{"formula": "rhombohedral ordered Hf₀.₂Ti₀.₈N", "sg": "R3̄m, no. 166", "case": "uniaxial strain ∥ [112̄0]: -1.5%", "xc": "DFT (PBE)", "average volume per atom [Å3/atom]": 10.0}
{"formula": "tetragonal IrRu", "sg": "P4/mmm, no. 123", "xc": "MACE-MPA-0 (machine-learned potential)", "average volume per atom [Å3/atom]": 14.2}
{"formula": "trigonal ordered Hf₀.₅Zr₀.₅N", "sg": "P3m1, no. 156", "case": "at 12 GPa", "xc": "MACE-MPA-0 (machine-learned potential)", "average volume per atom [Å3/atom]": 11.4}
{"formula": "trigonal InAuSe₂", "sg": "P3m1, no. 156", "xc": "PET-MAD-S 1.6 (machine-learned potential)", "average volume per atom [Å3/atom]": 28.1}
{"formula": "trigonal ZnPbSe₂", "sg": "P3m1, no. 156", "case": "at 2 GPa", "xc": "LAK", "average volume per atom [Å3/atom]": 29.8}
{"formula": "1T-NbSe₂", "sg": "P3̄m1, no. 164", "case": "under biaxial strain of -3% in the (0001) plane", "lab value": "unstrained NbSe2 (P-6m2): volume 22.24 Å³/atom (diffraction)", "xc": "optB88-vdW", "average volume per atom [Å3/atom]": 21.3}
{"formula": "monoclinic ordered Ge₀.₅Si₀.₅O₂", "sg": "C2, no. 5", "case": "at 3 GPa", "xc": "MACE-MPA-0 (machine-learned potential)", "average volume per atom [Å3/atom]": 14.7}
{"formula": "sibirskite (CaHBO₃)", "case": "under biaxial strain of -2% in the (001) plane", "lab value": "unstrained CaHBO3 (P21/c): volume 10.61 Å³/atom (diffraction)", "xc": "MACE-MPA-0 (machine-learned potential)", "average volume per atom [Å3/atom]": 10.8}